Ba2 Hf1 Se4 (space group I4/mmm, tetragonal), (001)-plane biaxial strain: +1% | mBEEF | volume 31.7 Å³/atom
CaAl2B2O7 (space group R32) | MACE-MPA-0 (machine-learned potential) | bulk modulus 99 GPa
Al3 Co1 Re2 (space group P4/mmm, tetragonal) | MACE-MPA-0 (machine-learned potential) | volume 13.2 Å³/atom
Bi4 Ga4 In1 P1 (space group R3m, rhombohedral), at the lattice parameters of InGa$_4$PSb$_4$ | WC | density of states within about 0.2 eV of the Fermi level 0.121 states/eV per atom
Ge2Si3C2 (space group R3m) | SCAN+rVV10 | density of states within about 0.4 eV of the Fermi level 0.126 states/eV per atom
Rb1 S2 Y1 (space group P6$_3$/mmc, hexagonal), (10$\bar{1}$0)-plane biaxial strain: +0.75% | r2SCAN50+SOC | calculated smallest direct gap 6.630 eV | energy relative to the unstrained cell 0.937 meV/atom | mean in-plane stress, positive in tension 0.732 GPa
4H-SiC, under 15 GPa | GFN1-xTB (tight binding) | volume 10.6 Å³/atom [expt.: SiC (R3m) at ambient pressure: volume 10.33 Å³/atom (diffraction)]
Ti1 V3 (space group P4/nmm, tetragonal) | HSEsol | calculated band gap 0.00 eV
NaAg2AlF6 (space group R-3) | HSE06 | formation energy -2.56 eV/atom
Au4 Ba1 Pt1 (space group Cmmm, orthorhombic), under 4 GPa | HSE06 | calculated band gap 0.00 eV
Sn2GeSi (space group P3m1) | OFR2 | density of states within about 0.2 eV of the Fermi level 0.153 states/eV per atom
Sr4TeSI2 (space group P2/m) | HSE06 (remark: without LO-TO splitting) | highest zone-center phonon 217 cm-1
N4 Nb1 Ta2 Zr1 (space group Pmm2, orthorhombic) | PBEsol | volume 10.7 Å³/atom
ordered Al$_{0.5}$Ga$_{0.5}$P$_{0.5}$Sb$_{0.5}$ (space group Pmc2$_1$, orthorhombic) | PET-MAD-S 1.6 (machine-learned potential) | formation energy -0.37 eV/atom
BaSrWMoO8 (space group I-4) | r2SCANh | volume 15.7 Å³/atom
As1 Li3 (space group Fm$\bar{3}$m, cubic) | PET-MAD-S 1.6+D3(BJ) (machine-learned potential) | formation energy -0.84 eV/atom [expt.: As1 Li3 (P63/mmc): formation enthalpy -340 kJ/mol]
K3Sc3Se2STe3 (space group Cm), +1.6% uniaxial strain along [100] | PBEsol (remark: doubtful) | static dielectric constant 16.5
H1 Ir1 S1 Se1 (space group R3m, rhombohedral) | vdW-DF2 | lowest optical phonon at the zone centre (negative if imaginary) 186.2 cm⁻¹
TaSnSe2 (space group P-6m2), -2.25% uniaxial strain along [1-100], other dimensions held | rev-vdW-DF2 | density of states within about 0.2 eV of the Fermi level 0.422 states/eV per atom | mean Fermi velocity 5.107 10⁵ m/s | energy relative to the unstrained cell 5.032 meV/atom | uniaxial stress, positive in tension -3.111 GPa
Au2 Ba4 O1 S7 Sr1 (space group Cm, monoclinic), (100)-plane biaxial strain: +3% | r2SCAN (remark: without LO-TO splitting) | highest zone-center phonon 488 cm-1
In2 Mg2 O5 (space group R3m, rhombohedral), under uniaxial strain of +1.5% in the [0001] direction | r2SCAN | lattice constant a 3.438 Å | lattice constant c 34.37 Å | density 5.073 g/cm³ | mean distance to the nearest neighbour 2.024 Å | shortest distance from Mg to its first shell of neighbours 1.971 Å | longest distance from Mg to its first shell of neighbours 2.059 Å
MnFeIr2 (space group I-4m2) | HSE06 | calculated band gap 0.00 eV
Bi2 In5 P1 Sb2 (space group C2/m, monoclinic) | vdW-DF-cx | density of states within about 0.2 eV of the Fermi level 0.435 states/eV per atom
AlB2-type YB2 (space group P6/mmm) | PBEsol | formation energy -0.63 eV/atom
Ni3 Sn1 (space group I4/mmm, tetragonal) | SOGGA | volume 12.3 Å³/atom [expt.: Ni3 Sn1 (Fm-3m): volume 13.37 Å³/atom (diffraction)]
Gd1 La1 N1 O1 (space group P2/m, monoclinic) | PBEsol | density 8.576 g/cm³ | mean distance to the nearest neighbour 2.466 Å | lattice constant a 6.093 Å | lattice constant b 3.537 Å | lattice constant c 6.195 Å | β of the conventional cell 108.9 °
Au1 Br2 Cl1 K4 (space group P2/m, monoclinic) | r2SCAN | lowest optical phonon at the zone centre (negative if imaginary) 36.01 cm⁻¹ | mean electronic relative permittivity 2.711 | long-wavelength refractive index (mean over directions) 1.646
Ni2 Re1 Ti3 (space group P4/mmm, tetragonal), under uniaxial strain of -1.5% in the [100] direction | HSE06 | volume 13.8 Å³/atom
ordered Sn$_{1.5}$Ge$_{1.5}$N$_4$ (space group R$\bar{3}$m, rhombohedral) | r2SCANh | calculated band gap 2.01 eV
ordered Cs$_{0.5}$Rb$_{1.5}$Se (space group P$\bar{4}$m2, tetragonal) | r2SCAN | formation energy -1.26 eV/atom
Ga1 Nb1 O4 (space group C2/m, monoclinic), +4.5% biaxial strain parallel to (010), zero out-of-plane strain | PBEsol | energy relative to the unstrained cell 54.65 meV/atom | mean in-plane stress, positive in tension 13.53 GPa
CdHg3SSeTe2 (space group Cm) | PBEsol | shear modulus (Hill average) 12.78 GPa | Young's modulus (Hill average) 35.16 GPa | highest zone-centre vibration of the computed cell 242.1 cm⁻¹ | energy of mixing from Cd4SSeTe2 and Hg4SSeTe2 in the P-42m structure 2.395 meV/atom | Poisson's ratio (Hill average) 0.375 | longitudinal speed of sound in a polycrystal 2.952 km/s